First-principles data

With optB86b-vdW, we obtain for smithsonite (ZnCO3) (R-3c) a G (polycrystalline average) of 54.6 GPa, an orientation-averaged Young's modulus of 143 GPa, an isotropic Poisson's ratio of 0.313, a C11 of 252 GPa, a C12 of 112 GPa and a C13 of 78.7 GPa.
Calculations on K (Im-3m) with optB88-vdW yield a G (polycrystalline average) of 1.31 GPa, an orientation-averaged Young's modulus of 3.55 GPa, an isotropic Poisson's ratio of 0.351, a C11 of 4.5 GPa, a C12 of 3.7 GPa and a C13 of 3.7 GPa. When K (Im-3m) is measured, the shear modulus is 1.3 GPa (bcc), the Young's modulus is 3.4 GPa, the Poisson's ratio is 0.35 (bcc, polycrystal, derived from measured elastic moduli), the C11 is 3.7 GPa (bcc, single crystal, 298 K) and the C12 is 3.3 GPa (single crystal).
With vdW-DF2, we obtain for zinc-blende AlP (#216) a G (polycrystalline average) of 50.0 GPa, an orientation-averaged Young's modulus of 123 GPa, an isotropic Poisson's ratio of 0.228, a C11 of 122 GPa, a C12 of 51.9 GPa and a C13 of 51.9 GPa.
Calculations on orthorhombic ZnSb with PBE yield a G (polycrystalline average) of 28.4 GPa, an orientation-averaged Young's modulus of 70.9 GPa, an isotropic Poisson's ratio of 0.251, a C11 of 81.1 GPa, a C12 of 29.4 GPa and a C13 of 29.0 GPa. Measurements on ZnSb (Pbca) find a shear modulus of 32.16 GPa (single crystal, 300 K, Hill average of ultrasonic elastic constants), a Young's modulus of 80.6 GPa (single crystal, 300 K, Hill average of ultrasonic elastic constants) and a Poisson's ratio of 0.253 (single crystal, 300 K, Hill average of ultrasonic elastic constants).
Calculations on Cs₂W₃O₉(TeO₃) (#173) with r2SCAN+D4 yield a G (polycrystalline average) of 31.9 GPa, an orientation-averaged Young's modulus of 81.2 GPa, an isotropic Poisson's ratio of 0.274, a C11 of 163 GPa, a C12 of 65.2 GPa and a C13 of 31.7 GPa.
With AM05, we obtain for BaV2O6·H2O (P212121) a G (polycrystalline average) of 15.2 GPa, an orientation-averaged Young's modulus of 37.9 GPa, an isotropic Poisson's ratio of 0.243, a C11 of 53.2 GPa, a C12 of 21.1 GPa and a C13 of 15.1 GPa.
With optB88-vdW, we obtain for beta-Ga₂O₃ (#12) a G (polycrystalline average) of 70.6 GPa, an orientation-averaged Young's modulus of 185 GPa, an isotropic Poisson's ratio of 0.309, a C11 of 216 GPa, a C12 of 112 GPa and a C13 of 121 GPa. When it is measured, the shear modulus is 79.9 GPa (single crystal, resonant ultrasound spectroscopy), the Young's modulus is 228 GPa (β, 298 K, Voigt average of measured single-crystal stiffnesses) and the Poisson's ratio is 0.295 (β, Voigt average from measured single-crystal stiffnesses).
With revPBE+D3, we obtain for rock-salt CaO (Fm-3m) a G (polycrystalline average) of 79.2 GPa, an orientation-averaged Young's modulus of 192 GPa, an isotropic Poisson's ratio of 0.210, a C11 of 227 GPa, a C12 of 51.6 GPa and a C13 of 51.6 GPa. In the lab, CaO (Fm-3m) shows a shear modulus of 81.4 GPa (rock salt, 298 K, Hill average of single-crystal constants, ultrasonic pulse), a Young's modulus of 181 GPa (polycrystal, 273 K), a Poisson's ratio of 0.218 (rock salt, 298 K, Hill average of single-crystal constants, pulse ultrasonics), a C11 of 221.89 GPa (rock salt, 298 K, sound velocities) and a C12 of 60 GPa (lime, single crystal, 298 K).